Computed values

Formula & Symmetry & System & Method & Remark & Result & experimental value \\
\hline
ordered In₀.₇₅Al₀.₂₅P₀.₅As₀.₅ & Amm2, #38 & +0.5% strain applied along the [001] axis & r2SCAN & without LO-TO splitting & highest-frequency Γ mode without LO–TO splitting 361 cm-1 & - \\
CuAu-ordered InGaP2 & P-4m2 & - & PBEsol+D3(BJ) & - & theoretical electronic band gap 0.9 eV & Ga0.5In0.5P (alloy, F-43m): band gap 1.9 eV (298 K, direct, random alloy (disordered Ga/In)) \\
post-perovskite magnesium metagermanate & - & +2.25% strain applied along the [010] axis & r2SCAN+D3(BJ)-ATM & without LO-TO splitting & highest-frequency Γ mode without LO–TO splitting 759 cm-1 & unstrained MgGeO3 (R-3): highest zone-centre phonon 719 cm⁻¹ (powder, 293 K, Raman spectroscopy) \\
CaF2-type nickel disilicide & - & - & HSE12+SOC & - & mean atomic volume 13 Å³ per atom & volume 13.17 Å³/atom (diffraction) \\
YScGe2 & Amm2 & - & TPSS & - & average DOS within approximately ±0.2 eV of the Fermi level 0.507 states/eV per atom; mean Fermi speed 4.537 10⁵ m/s & - \\
In4NSb3 & P3m1 & - & r2SCAN & - & minimum optical phonon frequency ω_min at the Γ point (imaginary modes negative) 25.33 cm-1 & - \\
Ti2W & P-3m1 & - & LDA & - & average DOS within approximately ±0.2 eV of the Fermi level 1.343 states/eV per atom; mean Fermi speed 2.828 10⁵ m/s & - \\
YNbGe & P4/nmm & - & HISS & - & theoretical electronic band gap 0.0 eV & - \\
Ti2S & P-3m1 & - & HSE06 & - & theoretical electronic band gap 0.0 eV & Ti2S (Pnnm): band gap 0 eV (metallic, no gap) \\
ScAuO2 & P63/mmc & - & r2SCAN & - & static dielectric constant ε0 14 & - \\
Heusler HfPd2Sn & Fm-3m & - & r2SCAN & - & mean atomic volume 18 Å³ per atom & - \\
hcp calcium metal & P6₃/mmc, #194 & - & OFR2 & - & mean atomic volume 41 Å³ per atom & Ca (Fm-3m): volume 43.93 Å³/atom (298 K, diffraction) \\
ordered AlP₀.₂₅As₀.₂₅Sb₀.₅ & Pmm2, #25 & - & PBEsol & doubtful & electron effective mass m* 0.32 mₑ & - \\
ordered CaIn₀.₅Ga₀.₅P & P4mm, #99 & under 3 GPa & HISS & - & mean atomic volume 23 Å³ per atom & - \\
Lu₂Sn & P6₃/mmc, #194 & - & PBEsol & - & mean atomic volume 25 Å³ per atom & - \\
Al₂SiZr & I4/mmm, #139 & - & r2SCAN & - & minimum optical phonon frequency ω_min at the Γ point (imaginary modes negative) 105.2 cm-1 & - \\